Calculated properties

[DFT-PBE] AlCo [P6_3/mmc, no. 194], spins alternating (11-20) planes (remark: doubtful: it includes the strain energy of another functional's geometry): energy relative to the ferromagnetically initialized state = 16.32 meV per Co atom
[DFT-PBE] Ru2SrBaO6 [P4/mmm, no. 123]: density of states within about 0.2 eV of the Fermi energy = 0.474 states/eV per atom, spin polarisation near the Fermi level = -1.15 %
[DFT-PBE] AlMn6Ge [P4/mmm, no. 123] (remark: not the ground state): volume per atom = 12.1 Å³/atom
[DFT-PBEsol] zinc-blende SiGe [F-43m, no. 216]: hole effective mass (harmonic mean over directions) = 0.144 mₑ
[DFT-PBE] baddeleyite TiO2, at 10 GPa: volume per atom = 9.4 Å³/atom [lab value: TiO2 (P21/c) at ambient pressure: volume 8.68 Å³/atom (diffraction)]
[DFT-PBE] zinc-blende BP [F-43m, no. 216], +2.4% biaxial strain in the (001) plane, other dimensions held: average nearest-neighbor distance = 2.000 angstrom, shortest bond length from P to its first coordination sphere = 2.000 angstrom, longest P–neighbour distance in the first coordination sphere = 2.000 angstrom
[DFT-PBEsol] Zn2CdO3 [I-4m2, no. 119], -0.75% biaxial strain in the (001) plane: lattice parameter a = 3.291 angstrom, c = 14.54 angstrom, calculated density = 6.140 g/cm3, average nearest-neighbor distance = 2.012 angstrom, shortest bond length from O to its first coordination sphere = 1.977 angstrom, longest O–neighbour distance in the first coordination sphere = 2.186 angstrom
[DFT-r2SCAN] Al4PAs3 [Pmm2], +1.5% biaxial strain in the (001) plane: volume per atom = 22.6 Å³/atom